First-principles data

hexagonal ZrMoN₂ in P-6m2, No. 187, +1% biaxial strain in the (0001) plane, other dimensions held; PBEsol (remark: without LO-TO splitting); top optical phonon 586 cm-1
rhombohedral ordered RuGe₀.₂₅Si₀.₇₅ in R3, No. 146; PET-OMat-S (machine-learned potential) (remark: without LO-TO splitting); top optical phonon 420 cm-1
cubic HfO2 in Fm-3m; PBEsol (remark: without LO-TO splitting); top optical phonon 590 cm-1; vs experiment: HfO2 (monoclinic, P21/c): highest zone-centre phonon 774 cm⁻¹ (highest Raman-active mode, Raman spectroscopy)
orthorhombic ScInTe₂H₂ in Pmm2, No. 25; SevenNet-l3i5 (machine-learned potential) (remark: doubtful: it relaxed to a cell whose proportions differ from the given one's by over 8%; without LO-TO splitting); top optical phonon 1575 cm-1
orthorhombic ordered In₀.₂₅Al₀.₇₅Sb in Amm2, No. 38, on the lattice of GaAl3Sb4; PET-MAD-S 1.6 (machine-learned potential) (remark: without LO-TO splitting); top optical phonon 337 cm-1
tetragonal YGaN₂ in I4₁/amd, No. 141; PBE (remark: without LO-TO splitting); top optical phonon 616 cm-1
trigonal ordered Hg₀.₅Zn₀.₅S in P3m1, No. 156, +1% biaxial strain in the (10-10) plane, other dimensions held; PET-OMAD-S+D3(BJ) (machine-learned potential) (remark: without LO-TO splitting); top optical phonon 329 cm-1
SnO2 in P42/nmc; PET-OMat-S (machine-learned potential) (remark: without LO-TO splitting); top optical phonon 685 cm-1; vs experiment: SnO2 (rutile (cassiterite), P42/mnm): highest zone-centre phonon 773 cm⁻¹ (Raman)
Ba3ZrSn2O9 in P-3m1; rigid-ion Morse (force field) (remark: without LO-TO splitting); top optical phonon 844 cm-1
trigonal InScNP in P3m1, No. 156, +1.5% biaxial strain in the (0001) plane; PET-OMAD-S (machine-learned potential) (remark: without LO-TO splitting); top optical phonon 471 cm-1
half-Heusler PdMnSb; PBE (remark: without LO-TO splitting); top optical phonon 183 cm-1
trigonal ordered MgSe₀.₂₅Te₀.₇₅ in P3m1, No. 156, -1.5% biaxial strain in the (0001) plane; LDA (remark: without LO-TO splitting); top optical phonon 316 cm-1
wurtzite LiCl, +1.6% uniaxial strain along [0001], other dimensions held; PBE (remark: without LO-TO splitting); top optical phonon 356 cm-1; vs experiment: LiCl (Fm-3m): highest zone-centre phonon 201 cm⁻¹ (film, far-infrared transmission)
tetragonal ordered Ge₀.₇₅Si₀.₂₅ in P-4m2, No. 115, +1.5% uniaxial strain along [100], other dimensions held; PET-OMat-S (machine-learned potential) (remark: without LO-TO splitting); top optical phonon 377 cm-1
PtS₂, two-dimensional structure; r2SCAN (remark: without LO-TO splitting); top optical phonon 341 cm-1
rhombohedral ordered Ge₀.₂₅Si₀.₇₅ in R3m, No. 160, +2% biaxial strain in the (0001) plane, other dimensions held; LDA (remark: without LO-TO splitting); top optical phonon 479 cm-1; vs experiment: Ge0.25Si0.75 (diamond-type random alloy, Fd-3m): highest zone-centre phonon 502 cm⁻¹ (film, 300 K, Raman scattering)
tetragonal Ge₂Si in I-4m2, No. 119, -1% biaxial strain in the (110) plane; rev-vdW-DF2 (remark: without LO-TO splitting); top optical phonon 394 cm-1
L12-ordered Fe₃Pt, +2% biaxial strain in the (001) plane; r2SCAN (remark: without LO-TO splitting); top optical phonon 289 cm-1
hexagonal ordered Si₀.₅Sn₀.₅ in P6₃mc, No. 186, +0.5% biaxial strain in the (0001) plane; LDA (remark: without LO-TO splitting); top optical phonon 347 cm-1
antiperovskite Co₃AlC; rev-vdW-DF2 (remark: without LO-TO splitting); top optical phonon 665 cm-1
orthorhombic W₂Ni₃Co₃ in Amm2, No. 38; PET-OMat-S (machine-learned potential) (remark: without LO-TO splitting); top optical phonon 279 cm-1
monoclinic CsFeTe₂ in C2/c, No. 15; PET-OMat-S (machine-learned potential) (remark: without LO-TO splitting); top optical phonon 239 cm-1
rhombohedral ordered Mg₀.₅Zn₀.₅O in R-3m, No. 166, -0.5% biaxial strain in the (0001) plane; LDA (remark: without LO-TO splitting); top optical phonon 558 cm-1
tetragonal Be₂RuPt in P4/mmm, No. 123; PW91 (remark: without LO-TO splitting); top optical phonon 471 cm-1
Ba2SrO3 in P-3m1; PBE (remark: without LO-TO splitting); top optical phonon 392 cm-1
SrAl2HfO6 in R32; MACE-MPA-0 (machine-learned potential) (remark: without LO-TO splitting); top optical phonon 776 cm-1
rhombohedral CdSiN₂ in R3m, No. 160; PBE (remark: without LO-TO splitting); top optical phonon 1042 cm-1
NaSnSb in P4/nmm; PBE (remark: doubtful; without LO-TO splitting); top optical phonon 182 cm-1
rhombohedral CeYLu₂O₆ in R32, No. 155; MACE-MPA-0 (machine-learned potential) (remark: without LO-TO splitting); top optical phonon 610 cm-1
trigonal ordered AlAs₀.₅Sb₀.₅ in P3m1, No. 156, on the lattice of Ga2AsSb; PBE+D3 (remark: without LO-TO splitting); top optical phonon 352 cm-1
NiCuAl2 in P4/mmm, +4.5% biaxial strain in the (001) plane, other dimensions held; PBE (remark: without LO-TO splitting); top optical phonon 316 cm-1
GeP, two-dimensional structure, +2.25% biaxial strain in its plane; PET-OMAD-S (machine-learned potential) (remark: without LO-TO splitting); top optical phonon 360 cm-1